DFT results

At the r2SCAN level, Th$_2$RhAu in Fm$\bar{3}$m, #225 shows a theoretical energy band gap of 0.00 eV.

According to r2SCAN, CuSe$_2$ in R$\bar{3}$m, #166 has a net spin moment of 0.00 μB per atom.

At the r2SCAN level, RbBaIrH$_6$ in P4/nmm, #129 shows an atomic volume of 15.7 Å3/atom.

According to r2SCAN+rVV10, Li$_2$InBr$_3$ in Cmcm, #63 has a net spin moment of 0.00 μB per atom.

At the HSE06 level, CaO$_2$ in C2/c, #15 shows an ε(0) of 8.4.

According to r2SCAN, Hf$_6$Be$_{15}$B$_8$ in Fm$\bar{3}$m, #225 has a highest Γ-point phonon frequency without LO–TO splitting of 719 cm-1, a minimum optical vibrational frequency of 42 cm-1 and a root-mean-square vibrational frequency of 482 cm-1.

At the r2SCAN, from the Fermi surface level, ZrNiSi3 in Cmmm shows a direction-averaged plasma frequency of 3.27 eV.

According to HSE06 with spin-orbit coupling, NaAuTe in Cmcm, #63 has a difference between the direct and fundamental band gaps (HSE06+SOC) of 0.36 eV and a HSE06 band gap reduction due to spin-orbit coupling of 0.10 eV.

At the HSE06 level, SrGaSiH in P3m1, #156 shows a net spin moment of 0.00 μB per atom.

At the HSE06 level, antifluorite Li2S in Fm-3m shows a theoretical energy band gap of 4.33 eV.

According to PBEsol, SrZn$_2$ in P6/mmm, #191 (wavelength: 633, thickness: 10) has a lowest principal plasma energy of 5.31 eV, a reflectance at 633 nm of 68 %, a Q$_{LSP}$ (−ε′/ε″) at 633 nm of 1.59, a lightness L* of 86, a colour coordinate a* of -4 and a b* value of 8.

At the r2SCAN+rVV10, averaged at 300 K level, NiSnS$_2$Br$_2$ in R$\bar{3}$m, #166 shows a ⟨m$_h$*⟩ of 1.98 m0.

According to r2SCAN, ZnSnF$_6$ in R$\bar{3}$, #148 has an atomic volume of 13.3 Å3/atom. Measurements on it find a volume of 13.55 Å³/atom (diffraction).

At the scattering in proportion to the density of states in PBEsol with spin-orbit coupling level, HoAlSiO in P4/nmm, #129 (temperature: 300) shows an undoped Seebeck coefficient at room temperature (scattering rate proportional to the DOS) of -50 μV/K.

According to PBE, NaBa in Pm$\bar{3}$m, #221 has a net spin moment of 0.00 μB per atom.

According to r2SCAN, DySbOSe$_2$ in Pmn2$_1$, #31 has an atomic volume of 22.9 Å3/atom.